Formula; Symmetry; Case; Theory; Remark; Result; experiment
CdHgPBr; Pmm2; +0.5% uniaxial strain along [010]; DFT-PBEsol; -; "unit cell dimension a 4.434 Å; b lattice parameter 4.477 Å; c-axis lattice parameter 5.886 Å; ρ 6.025 g cm⁻³; nearest-neighbor distance averaged over all atoms 2.535 Å; min. Br–1NN distance 2.787 Å"; -
NbTa₂AsO₁₀; Pm, monoclinic; -; DFT-PBE; -; "unit cell dimension a 3.931 Å; b lattice parameter 3.801 Å; c-axis lattice parameter 12.78 Å; ρ 5.997 g cm⁻³; nearest-neighbor distance averaged over all atoms 1.851 Å; β (conventional cell) 90.09 degrees"; -
GaMoAs; I4mm, tetragonal; (110) biaxial strain, ε = -0.8%; DFT-PBEsol; -; "unit cell dimension a 3.271 Å; c-axis lattice parameter 8.264 Å; ρ 9.035 g cm⁻³; nearest-neighbor distance averaged over all atoms 2.630 Å; min. Mo–1NN distance 2.612 Å; first-shell Mo bond distance (max.) 3.271 Å"; -
CuPt-ordered In₀.₅Ga₀.₅As; R3m, rhombohedral; -; DFT-PBE; -; "unit cell dimension a 4.221 Å; c-axis lattice parameter 20.73 Å; ρ 5.208 g cm⁻³; nearest-neighbor distance averaged over all atoms 2.537 Å; min. Ga–1NN distance 2.484 Å; first-shell Ga bond distance (max.) 2.556 Å"; -
GeSnBr₂I₂; R3m, rhombohedral; -; rev-vdW-DF2; -; "unit cell dimension a 4.254 Å; c-axis lattice parameter 39.91 Å; ρ 4.818 g cm⁻³; nearest-neighbor distance averaged over all atoms 2.994 Å; min. I–1NN distance 3.022 Å; first-shell I bond distance (max.) 3.166 Å"; -
SmLaRh2Pt2; Imm2; -; DFT-PBEsol; -; "unit cell dimension a 5.367 Å; b lattice parameter 5.406 Å; c-axis lattice parameter 7.617 Å; ρ 13.30 g cm⁻³; nearest-neighbor distance averaged over all atoms 2.838 Å; min. Sm–1NN distance 3.147 Å"; -
LiNbO3-type InFeO3; R3c; -; DFT-r2SCAN; not the ground state; "unit cell dimension a 5.302 Å; c-axis lattice parameter 14.14 Å; ρ 6.330 g cm⁻³; nearest-neighbor distance averaged over all atoms 1.978 Å"; -
B2 RuAl; Pm-3m; -; DFT-PBEsol; -; "unit cell dimension a 2.981 Å; ρ 8.027 g cm⁻³; nearest-neighbor distance averaged over all atoms 2.582 Å"; a = 2.992 Å (quoted from Fleischer et al.), density 7.87 g/cm³ (CsCl type (B2), theoretical density)
Nb₃Co₂KO₁₀; P4/mmm, tetragonal; -; PBE+U; -; "unit cell dimension a 3.970 Å; c-axis lattice parameter 14.96 Å"; -
Co₅SbO₁₂; C2/m, monoclinic; -; PBE+D3(BJ); -; "unit cell dimension a 4.988 Å; b lattice parameter 8.639 Å; c-axis lattice parameter 8.996 Å; ρ 5.304 g cm⁻³; nearest-neighbor distance averaged over all atoms 1.897 Å; β (conventional cell) 100.7 degrees"; -
Li6O2ClBr; P4/mmm; -1% biaxial strain in the (001) plane; DFT-r2SCAN; -; "unit cell dimension a 3.863 Å; c-axis lattice parameter 7.863 Å; ρ 2.675 g cm⁻³; nearest-neighbor distance averaged over all atoms 2.096 Å; min. Li–1NN distance 1.925 Å; first-shell Li bond distance (max.) 2.006 Å"; -
Cs3CrO3; P213; -; PBE+U; -; unit cell dimension a 9.339 Å; -
GeSi₂; P-3m1, trigonal; -; DFT-PBE; -; "unit cell dimension a 3.926 Å; c-axis lattice parameter 9.613 Å; ρ 3.333 g cm⁻³; nearest-neighbor distance averaged over all atoms 2.386 Å"; -
ZrHf₂CN₂; Imm2, orthorhombic; (001) biaxial strain, ε = +1%; DFT (LDA); -; "unit cell dimension a 3.234 Å; b lattice parameter 4.565 Å; c-axis lattice parameter 9.560 Å; ρ 11.49 g cm⁻³; nearest-neighbor distance averaged over all atoms 2.249 Å; min. Zr–1NN distance 2.280 Å"; -
ZrTe2; P-3m1; +3% biaxial strain in the (0001) plane; PBE+D3(BJ); -; "unit cell dimension a 3.993 Å; c-axis lattice parameter 6.448 Å; ρ 6.460 g cm⁻³; nearest-neighbor distance averaged over all atoms 2.906 Å; min. Zr–1NN distance 2.906 Å; first-shell Zr bond distance (max.) 2.906 Å"; unstrained ZrTe2 (P-3m1): a = 3.956, c = 6.657 Å, density 6.38 g/cm³
ordered In₀.₅Al₀.₅Sb; R3m, rhombohedral; -; DFT-PBEsol; -; "unit cell dimension a 4.484 Å; c-axis lattice parameter 21.97 Å; ρ 5.018 g cm⁻³; nearest-neighbor distance averaged over all atoms 2.707 Å; min. In–1NN distance 2.783 Å; first-shell In bond distance (max.) 2.820 Å"; -
WNbS₄; -; 2D form; DFT-PBE; -; "unit cell dimension a 3.276 Å; b lattice parameter 5.687 Å; nearest-neighbor distance averaged over all atoms 2.432 Å; vertical distance between the top and bottom atoms 3.142 Å"; -
MnCrIn₂O₆; P2₁/c, monoclinic; -; PBE+U; -; "unit cell dimension a 5.163 Å; b lattice parameter 5.372 Å; c-axis lattice parameter 9.568 Å; β (conventional cell) 121.0 degrees"; -
Na₂H₈AsPO₁₀; Pm, monoclinic; under an applied pressure of 9 GPa; DFT-r2SCAN; -; "unit cell dimension a 4.839 Å; b lattice parameter 6.786 Å; c-axis lattice parameter 5.585 Å; ρ 2.898 g cm⁻³; nearest-neighbor distance averaged over all atoms 1.256 Å; min. O–1NN distance 0.979 Å"; -
AlGa₂P₃; C222, orthorhombic; (010) biaxial strain, ε = +3%; DFT-PBE; -; "unit cell dimension a 5.673 Å; b lattice parameter 16.07 Å; c-axis lattice parameter 5.666 Å; ρ 3.334 g cm⁻³; nearest-neighbor distance averaged over all atoms 2.408 Å; min. Al–1NN distance 2.405 Å"; -
ZnV2O4; I41/amd; -1.2% uniaxial strain along [110]; DFT-PBE; -; "unit cell dimension a 5.893 Å; c-axis lattice parameter 8.568 Å; ρ 5.163 g cm⁻³; nearest-neighbor distance averaged over all atoms 1.978 Å; min. V–1NN distance 2.008 Å; first-shell V bond distance (max.) 2.046 Å"; "unstrained ZnV2O4 (Fd-3m): density 5100 kg/m³; unstrained ZnV2O4 (I41/amd): a = 5.953, c = 8.374 Å (1.8 K, neutron powder diffraction)"
AlAg; P-6m2, hexagonal; -; DFT-PBEsol; -; "unit cell dimension a 2.932 Å; c-axis lattice parameter 4.349 Å; ρ 6.916 g cm⁻³; nearest-neighbor distance averaged over all atoms 2.756 Å; min. Ag–1NN distance 2.756 Å; first-shell Ag bond distance (max.) 2.932 Å"; -
CoNi2CuAl4; Pmmm; +0.75% uniaxial strain along [001]; DFT-PBEsol; -; "unit cell dimension a 2.855 Å; b lattice parameter 5.726 Å; c-axis lattice parameter 5.826 Å; ρ 6.064 g cm⁻³; nearest-neighbor distance averaged over all atoms 2.475 Å; min. Co–1NN distance 2.475 Å"; -
Pd₃CoGeSi₃; Pm, monoclinic; (001) biaxial strain, ε = +1%; DFT-PBEsol; -; "unit cell dimension a 5.554 Å; b lattice parameter 3.398 Å; c-axis lattice parameter 6.013 Å; ρ 7.830 g cm⁻³; nearest-neighbor distance averaged over all atoms 2.372 Å; min. Ge–1NN distance 2.388 Å"; -
InSc₆N₇; R-3m, rhombohedral; under an applied pressure of 4 GPa; DFT-PBEsol; -; "unit cell dimension a 3.169 Å; c-axis lattice parameter 54.01 Å; ρ 5.119 g cm⁻³; nearest-neighbor distance averaged over all atoms 2.228 Å; min. Sc–1NN distance 2.206 Å; first-shell Sc bond distance (max.) 2.235 Å"; -
wurtzite HgTe; P63mc; +2.4% biaxial strain in the (11-20) plane; DFT-PBE; -; "unit cell dimension a 4.762 Å; c-axis lattice parameter 7.903 Å; ρ 7.186 g cm⁻³; nearest-neighbor distance averaged over all atoms 2.898 Å; min. Hg–1NN distance 2.898 Å; first-shell Hg bond distance (max.) 2.930 Å"; unstrained HgTe (F-43m): density 8.2 g/cm³ (300 K)
ordered Sc₀.₆In₀.₄N; R-3m, rhombohedral; -; DFT-PBEsol; -; "unit cell dimension a 3.234 Å; c-axis lattice parameter 38.91 Å; ρ 6.143 g cm⁻³; nearest-neighbor distance averaged over all atoms 2.255 Å; min. In–1NN distance 2.314 Å; first-shell In bond distance (max.) 2.315 Å"; -
ZnMnCdS₃; Imm2, orthorhombic; (001) biaxial strain, ε = +0.75%; DFT-PBEsol; -; "unit cell dimension a 3.898 Å; b lattice parameter 3.915 Å; c-axis lattice parameter 16.65 Å; ρ 4.298 g cm⁻³; nearest-neighbor distance averaged over all atoms 2.368 Å; min. Zn–1NN distance 2.335 Å"; -
27R-SiC; -; (0001) biaxial strain, ε = +0.5%; DFT-PBEsol; -; "unit cell dimension a 3.095 Å; c-axis lattice parameter 67.97 Å; ρ 3.188 g cm⁻³; nearest-neighbor distance averaged over all atoms 1.892 Å; min. Si–1NN distance 1.891 Å; first-shell Si bond distance (max.) 1.897 Å"; unstrained SiC (27R, R3m): a = 3.08, c = 68 Å, density 3.21 g/cm³
VW2NbS8; Pmm2; -0.75% biaxial strain in the (010) plane; PBE+D3(BJ); -; "unit cell dimension a 3.164 Å; b lattice parameter 11.90 Å; c-axis lattice parameter 5.490 Å; ρ 6.170 g cm⁻³; nearest-neighbor distance averaged over all atoms 2.385 Å; min. V–1NN distance 2.347 Å"; -
Rb₂TeO₃; C2/m, monoclinic; (010) biaxial strain, ε = +1%; DFT-PBEsol; -; "unit cell dimension a 11.74 Å; b lattice parameter 6.399 Å; c-axis lattice parameter 7.529 Å; ρ 4.093 g cm⁻³; nearest-neighbor distance averaged over all atoms 2.208 Å; min. O–1NN distance 1.871 Å"; -
wurtzite BN; -; -; DFT-PBEsol; -; "unit cell dimension a 2.542 Å; c-axis lattice parameter 4.205 Å; ρ 3.502 g cm⁻³; nearest-neighbor distance averaged over all atoms 1.560 Å"; a = 2.55, c = 4.215 Å (wurtzite (B4), X-ray powder diffraction), density 3.48 g/cm³ (wurtzite, 300 K)